| Crystal | Space group | Case | Method | Remark | Result | experiment |
|---|---|---|---|---|---|---|
| hafnium germanate | P21/m, no. 11 | - | DFT (PBE) | - | volume per atom 11.7 Å3/atom | HfGeO4 (I41/a): volume = 10.34 Å³/atom (diffraction) |
| Si4GeC3 | P-43m, no. 215 | ε_[111] = +0.5%, uniaxial | DFT (PBE) | doubtful | density of states N(E) averaged over approximately E_F ± 0.2 eV 0.114 states/eV per atom | - |
| ordered Hf0.5Zr0.5S2 | Pc, no. 7 | - | DFT (PBE) | - | calculated energy gap 0.66 eV | - |
| Ru4PtNi3 | P4/mmm, no. 123 | - | PET-OMat-S (machine-learned potential) | - | volume per atom 12.9 Å3/atom | - |
| Fe3Co3Pt2 | Pmmm, no. 47 | - | EAM (force field) | - | min. optical phonon freq. at Γ (imag. as negative) 90.41 1/cm | - |
| PtNi3Ge2Si2 | P4mm, no. 99 | (001) plane strained biaxially by -3% | rVV10 | - | calculated energy gap 0.00 eV | - |
| ZrVMn | Imma, no. 74 | - | DFT (PBE) | - | cell parameter a 5.059 angstrom; length of lattice vector b 5.176 angstrom; lattice parameter c 7.073 angstrom; calculated density 7.070 g/cm3; average distance from each atom to its closest neighbor 2.658 angstrom | - |
| Ta2NbCrN4 | P3m1, no. 156 | (0001) plane strained biaxially by +2.4% | DFT (PBE) | doubtful | density of states N(E) averaged over approximately E_F ± 0.2 eV 0.501 states/eV per atom; strain-induced change in total energy 13.61 meV per atom; avg. in-plane stress (+ = tension) 6.827 GPa | - |